Computed values

Q: What does HSE give for TaNbWMo3 (Pm)?
A: The density of states within about 0.2 eV of the Fermi energy is 0.410 states/eV per atom.

Task: estimate the GGA-PBEsol result for MgCu3B (P63/mmc) (remark: without LO-TO splitting).
Answer: top zone-centre optical mode 570 cm^-1

Q: What does r²SCAN give for hcp Co (P6₃/mmc, No. 194) (+1% uniaxial strain along [1-100])?
A: The net magnetization is 1.73 Bohr magnetons per atom.
Measurements on unstrained Co (hcp, P63/mmc) find a saturation moment per atom of 1.7 μB.

Q: What does r²SCAN give for SrMg₅Sb₄ (strontium magnesium antimonide) (P3̄m1, No. 164) (remark: without LO-TO splitting)?
A: The top zone-centre optical mode is 257 cm^-1.

Q: What does LDA give for Ni₃SbSn₂ (P6/mmm, No. 191)?
A: The density of states within about 0.2 eV of the Fermi energy is 0.673 states/eV per atom.

Q: What does GGA-PBEsol give for intermetallic PtCd₃ (C2/m, No. 12)?
A: The lowest zone-centre optic mode frequency (negative when imaginary) is 47.06 cm^-1.

Q: What does TM give for HfMo2VC4 (I4/mmm) (on the lattice of HfNb2VC4)?
A: The density of states within about 0.2 eV of the Fermi energy is 0.575 states/eV per atom.

Q: What does r²SCAN give for Rb2NaLuF6 (I4/m) (remark: without LO-TO splitting)?
A: The top zone-centre optical mode is 510 cm^-1.

Q: What does GGA-PBEsol give for intermetallic Fe₂NiSn (F4̄3m, No. 216)?
A: The E_form is -0.01 eV/atom.

Task: estimate the GGA-PBEsol result for Hf3Ni6Zn2Ga (Immm).
Answer: density of states within about 0.4 eV of the Fermi energy 0.666 states/eV per atom, shear modulus (VRH average) 49.37 GPa, polycrystalline Young's modulus (Hill) 135.3 GPa, Poisson's ratio from the Hill-averaged bulk and shear moduli 0.370, speed of sound (longitudinal, polycrystalline) 4.622 km s⁻¹ and polycrystalline transverse sound velocity 2.099 km s⁻¹

Q: What does GGA-PBEsol give for intermetallic Co₉NiIr₂ (P6̄2m, No. 189)?
A: The bulk modulus K is 253 GPa.

Q: What does optB86b-vdW give for intermetallic MnVCo₆Ga₄ (C2/m, No. 12)?
A: The net magnetization is 0.52 Bohr magnetons per atom.

Q: What does GGA-PBEsol give for ZrTe (zirconium telluride) (P4/nmm, No. 129)?
A: The C44 is 31.60 GPa, the Poisson's ratio from the Hill-averaged bulk and shear moduli is 0.222, the speed of sound (longitudinal, polycrystalline) is 3.959 km s⁻¹, the polycrystalline transverse sound velocity is 2.367 km s⁻¹ and the elastic Debye temperature θ_D is 270.9 K.

Q: What does SOGGA give for Mg₃BeSe₄ (magnesium beryllium selenide) (P4̄3m, No. 215)?
A: The speed of sound (longitudinal, polycrystalline) is 4.788 km s⁻¹, the polycrystalline transverse sound velocity is 2.338 km s⁻¹ and the elastic Debye temperature θ_D is 273.2 K.

Q: What does r²SCAN give for Pd₂Co₂Sr₃BaN₂ (Fmmm, No. 69) (-0.5% biaxial strain in the (010) plane)?
A: The density of states within about 0.2 eV of the Fermi energy is 0.397 states/eV per atom, the strain energy per atom is 0.658 meV atom⁻¹ and the average in-plane stress (tensile positive) is -1.041 GPa.

Q: What does r²SCAN give for ZnTa₂O₆ (zinc tantalum oxide) (P4₂/mnm, No. 136) (+3% uniaxial strain along [001])?
A: The lowest zone-centre optic mode frequency (negative when imaginary) is 25.89 cm^-1, the average ε_∞ is 5.143, the long-wavelength index of refraction (isotropic average) is 2.268 and the birefringence Δn (n_e − n_o) is 0.092.

Task: estimate the PET-OMat-S (machine-learned potential) result for Mn2Al3 (I4/mmm).
Answer: V/N 13.1 Å³ per atom

Q: What does rev-vdW-DF2 give for Al₂S₂IBr (Cm, No. 8) (+1.2% shear strain between [010] and [100])?
A: The strain energy per atom is 0.105 meV atom⁻¹ and the shear component of the stress tensor is 0.099 GPa.

Task: estimate the r2SCAN+rVV10 result for Zr2Se3Te (P-6m2) (on the lattice of Nb2Se3Te).
Answer: density of states within about 0.4 eV of the Fermi energy 0.491 states/eV per atom

Q: What does TASK give for Cu₂ScAlSe₄ (copper scandium aluminum selenide) (I4̄2m, No. 121)?
A: The direction-averaged hole mass m_h (harmonic mean) is 1.300 m₀.

Q: What does HSE give for CaNaAsO₄ (I4̄, No. 82)?
A: The V/N is 17.8 Å³ per atom.
Experiment gives CaNaAsO4 (Pnma) a volume of 14.32 Å³/atom (173 K, diffraction).

Q: What does r²SCAN give for CaNiSi₃ (calcium nickel silicide) (I4mm, No. 107)?
A: The volumetric mass density is 3.816 g/cc, the mean nearest-neighbor separation is 2.421 Å, the cell parameter a is 4.061 Å, the length of lattice vector c is 9.659 Å and the mean Ni-site bond distance (CN = 5) is 2.282 Å.

Q: What does GGA-PBEsol give for α-Ti (+2% uniaxial strain along [0001])?
A: The resistivity ρ at 300 K is 46.6 μΩ·cm.
In the lab, unstrained Ti (P63/mmc) shows a resistivity of 42 μΩ cm (bulk).

Q: What does HSE give for NbFeAs (niobium iron arsenide) (F4̄3m, No. 216)?
A: The computed band gap is 1.38 eV.

Task: estimate the MACE-MPA-0 (machine-learned potential) result for LaYInGe (Amm2).
Answer: maximum phonon frequency at Γ (simulation cell) 154.2 cm^-1

Q: What does GGA-PBEsol give for MgCu₂Se₂ (magnesium copper selenide) (P3̄m1, No. 164)?
A: The C13 is 50.62 GPa, the C33 is 133.2 GPa, the C44 is 34.69 GPa, the Poisson's ratio from the Hill-averaged bulk and shear moduli is 0.319, the speed of sound (longitudinal, polycrystalline) is 4.521 km s⁻¹ and the polycrystalline transverse sound velocity is 2.333 km s⁻¹.

Q: What does GGA-PBEsol give for intermetallic TiWIr₆ (P4/mmm, No. 123)?
A: The C33 is 597.7 GPa, the C44 is 287.0 GPa, the Poisson's ratio from the Hill-averaged bulk and shear moduli is 0.228, the speed of sound (longitudinal, polycrystalline) is 5.756 km s⁻¹, the polycrystalline transverse sound velocity is 3.418 km s⁻¹ and the elastic Debye temperature θ_D is 465.4 K.

Task: estimate the HLE16 result for Na₂CaO₂ (sodium calcium oxide) (P3̄m1, No. 164).
Answer: average ε_∞ 2.733, long-wavelength index of refraction (isotropic average) 1.653 and birefringence Δn (n_e − n_o) -0.036

Q: What does SevenNet-l3i5 (machine-learned potential) give for intermetallic TaRhIr₂ (P4/mmm, No. 123)?
A: The shear modulus (VRH average) is 91.61 GPa, the polycrystalline Young's modulus (Hill) is 250.0 GPa, the C11 is 415.8 GPa, the C12 is 242.7 GPa, the C13 is 260.2 GPa and the C33 is 405.6 GPa.

Task: estimate the LDA result for zinc-blende SiGe (F-43m) (at 4.5 GPa).
Answer: shear modulus (VRH average) 60.04 GPa, polycrystalline Young's modulus (Hill) 151.1 GPa, C11 162.2 GPa, C12 75.05 GPa and C44 74.44 GPa

Task: estimate the r2SCAN+D3(BJ) result for Sr2Ca2Mg2AsP3 (Cm).
Answer: computed band gap 1.34 eV

Q: What does TASK give for Y₂S₃ (yttrium sulfide) (R3̄, No. 148)?
A: The computed band gap is 3.54 eV.
In experiments on Y2S3 (monoclinic, P21/m), the band gap is 2.58 eV.